Calculated properties

Compound  Space group  System  Functional  Result  observed
Au₃BaGe  -  (100)-cut slab, ≈12-Å-thick layer with the outermost Au substituted by Cu, indices in the ordered crystal's lattice basis  DFT-r2SCAN  density of states within about 0.2 eV of the Fermi level 0.393 states/eV per atom  -
CoPd  P-6m2  -  DFT-HSE06  net magnetic moment 1.23 μB per atom  CoPd (alloy, Fm-3m): saturation moment per atom 1.165 μB (magnetic induction)